tetragonal BaNi2As2: calculated and measured properties

### Lattice constant a
| source | value | notes |
|---|---|---|
| r2SCAN meta-GGA | 4.093 Å | calculated |
| GGA-PBE | 4.152 Å | calculated |
| GGA-PBEsol | 4.067 Å | calculated |
| measured | 4.136 Å | ThCr2Si2 type, single crystal, 200 K, single-crystal neutron diffraction |
| measured | 4.144 Å | powder XRD |

### Band gap
| source | value | notes |
|---|---|---|
| LDA (VWN) | 0.00 eV | calculated |
| GGA-PBEsol | 0.00 eV | calculated |
| mBEEF | 0.00 eV | calculated |
| AM05 | 0.00 eV | calculated |
| optB86b-vdW | 0.00 eV | calculated |
| GGA-PBE | 0.00 eV | calculated |
| r2SCAN meta-GGA | 0.00 eV | calculated |
| DFT-LDA | 0.00 eV | calculated |
| SCAN | 0.00 eV | calculated |
| RPBE | 0.00 eV | calculated |
| PBEsol+DMFT | 0.00 eV | calculated |
| HSE06 hybrid DFT | 0.00 eV | calculated |
| WC | 0.00 eV | calculated |
| HISS | 0.00 eV | calculated |
| measured | 0 eV | metallic, no gap |

### Highest zone-center phonon (calculated without LO-TO splitting)
| source | value | notes |
|---|---|---|
| PET-OMat-S (machine-learned potential) | 230 cm⁻¹ | calculated |
| r2SCAN meta-GGA | 244 cm⁻¹ | calculated |
| GGA-PBEsol | 249.8 cm⁻¹ | calculated |
| measured | 235.2 cm⁻¹ | tetragonal ThCr2Si2-type, single crystal, 300 K, polarised Raman scattering |

### Plasma energy
| source | value | notes |
|---|---|---|
| r2SCAN meta-GGA | 4.56 eV | calculated |
| GGA-PBEsol | 4.62 eV | calculated |
| r2SCAN, from the Fermi surface | 4.55 eV | calculated |
| r2SCAN, from the optical spectrum | 4.54 eV | calculated |
| r2SCAN+rVV10, from the optical spectrum | 4.58 eV | calculated |
| measured | 4.67 eV | single crystal, in the basal plane, 300 K, reflectance |
| measured | 4.33 eV | single crystal, in the basal plane, 300 K, reflectance |

### Lattice constant c
| source | value | notes |
|---|---|---|
| GGA-PBE | 11.87 Å | calculated |
| GGA-PBEsol | 11.67 Å | calculated |
| measured | 11.656 Å | single crystal, 250 K, single-crystal X-ray diffraction |
| measured | 11.54 Å | - |